Y6PbSn in P4/mmm
functional: DFT (PBE)
lowest zone-centre optic mode frequency (negative when imaginary): 63.81 cm⁻¹

AlB5N6 in R32, +2% biaxial strain in the (0001) plane
functional: revPBE+D3(BJ)
me*: 0.98 m₀

trigonal ordered WS0.5Se1.5 in P3m1
functional: DFT-LDA
calculated minimum vertical band gap: 1.314 eV

cubic Ca3NCl3 in Pm-3m
functional: LAK
calculated minimum vertical band gap: 1.792 eV

tetragonal NbSnC2 in P-4m2
functional: DFT (PBEsol)
enthalpy of formation: 0.59 eV atom⁻¹

monoclinic WMo3SeTe7 in Pm, +2.4% (001) biaxial strain, out-of-plane dimension fixed
functional: r2SCAN+D3(BJ)
remark: doubtful
strain energy: 14.96 meV/atom

trigonal ScInGaN3 in P-3m1, constrained to the ScInAlN3 lattice
functional: DFT (PBE)
mean distance to the closest neighbouring atom: 2.205 Å
average Ga-site bond length (6 nearest neighbors): 2.161 Å

Bi2S3, isolated sheet, -2% in-plane biaxial strain
functional: SCAN
me*: 0.36 m₀

monoclinic AlB3N4 in Pm, -1% [100] uniaxial strain
functional: GFN1-xTB (tight binding)
remark: doubtful
directional harmonic mean hole mass ⟨1/mh*⟩⁻¹: 1.281 m₀

hexagonal Sr6GaN5 in P63/mcm, +3% biaxial strain parallel to (0001)
functional: DFT (PBEsol)
directional harmonic mean hole mass ⟨1/mh*⟩⁻¹: 2.452 m₀
strain energy: 17.28 meV/atom
average in-plane normal stress (+ tensile, − compressive): 4.410 GPa

Sr2CdAlBi4 in I-4m2
functional: DFT (PBE)
DOS near EF (about ±0.2 eV): 0.246 states/eV per atom

orthorhombic Ga3AsSb2 in Imm2, strained +3.6% in shear between [010] and [001]
functional: DFT (PBEsol)
strain energy: 4.556 meV/atom
shearing stress (τ): 1.524 GPa

Sr2AlTaO6 in P4/mmm, at 2 GPa
functional: HSE06@PBE
calculated energy gap: 2.94 eV

TiO2 in P6222
functional: DFT (PBE)
energy relative to the P3121 phase: -0.01 meV/atom

cubic CsPbBr3
functional: revPBE+D3(BJ)
mean atomic volume: 42.4 A^3/atom
experimental value: volume = 40.45 Å³/atom (diffraction)

trigonal CuBiO2 in P3m1, at 8 GPa
functional: GW (G0W0 from PBE)
calculated minimum vertical band gap: 1.633 eV